DFT results

With GGA-PBEsol, we obtain for InAl₂N₃ [Immm, no. 71] (remark: doubtful) a static dielectric constant ε0 of 118.8. With non-SCC DFTB+LJ (tight binding), we obtain for a 2D sheet of MoS₂ (+1.5% in-plane uniaxial strain perpendicular to the shortest lattice vector) (remark: without LO-TO splitting) a top zone-centre optical mode of 723 cm⁻¹. Calculations on NaMgGa₈ [C2/m, no. 12] with PET-MAD-S 1.6 (machine-learned potential) (remark: without LO-TO splitting) yield a top zone-centre optical mode of 254 cm⁻¹. With GGA-PBE, we obtain for V3Cr6Co3C2 [Imm2] a maximum local spin moment of 0.010 Bohr magnetons. With GGA-PBEsol, we obtain for TaVS5 [I4mm] (at 1.5 GPa) a density of states N(E) averaged over approximately EF ± 0.2 eV of 0.558 states/eV per atom. Calculations on ScLaBiTiO₆ [R3, no. 146] with GGA-PBEsol yield a theoretical band gap of 0.00 eV. Calculations on CrFe₃Si₄ [R3, no. 146] with GGA-PBE yield a density of states N(E) averaged over approximately EF ± 0.2 eV of 0.690 states/eV per atom, a spin polarisation in the vicinity of the Fermi level of -17.35 % and a maximum local spin moment of 0.902 Bohr magnetons. With PBE+D3(BJ), we obtain for a sheet of ZnSc2S4 (remark: doubtful) a density of states N(E) averaged over approximately EF ± 0.2 eV of 0.335 states/eV per atom. With PET-OMat-S (machine-learned potential), we obtain for 2H-GaSb (biaxial ε∥ = +2%, (101̄0) plane) (remark: without LO-TO splitting) a top zone-centre optical mode of 204 cm⁻¹. As measured, GaSb (F-43m) has a highest zone-centre phonon of 226 cm⁻¹ (by Raman scattering, on a bulk sample). With SevenNet-0 (machine-learned potential), we obtain for B₂NSb [P3m1, no. 156] (remark: doubtful: it includes the strain energy of another functional's geometry) an E_f of 0.55 eV per atom. With GGA-PBE, we obtain for Nd2Os5Co12 [R-3m] (remark: 4f levels left out) a theoretical band gap on the k-point mesh, which may exceed the true gap (0 if below 0.1 eV) of 0.00 eV. With MACE-MPA-0 (machine-learned potential), we obtain for ordered In₀.₅Ga₀.₅P₀.₅Sb₀.₅ [R3m, no. 160] (biaxial ε∥ = +0.75%, (0001) plane) (remark: without LO-TO splitting) a top zone-centre optical mode of 316 cm⁻¹. With GLLB-SC, we obtain for zinc-blende CdTe ([110] axis strained uniaxially by -2.4%) a theoretical band gap of 1.22 eV. As measured, unstrained CdTe (β, F-43m) has a band gap of 1.44 eV (300 K). With PBE+D3(BJ), we obtain for ordered MoReS₃.₅Se₀.₅ [P3m1, no. 156] (biaxial ε∥ = +3%, (0001) plane) a density of states N(E) averaged over approximately EF ± 0.4 eV of 0.464 states/eV per atom, a strain-induced change in total energy of 15.85 meV/atom and a mean in-plane stress (negative in compression) of 5.027 GPa. Calculations on InGaNSb [P3m1, no. 156] with revTPSS yield a density of states N(E) averaged over approximately EF ± 0.2 eV of 0.195 states/eV per atom. With GW (G₀W₀@PBE), we obtain for ordered MgS₀.₅Se₀.₂₅Te₀.₂₅ [P3m1, no. 156] a theoretical direct gap Eg,dir of 2.623 eV.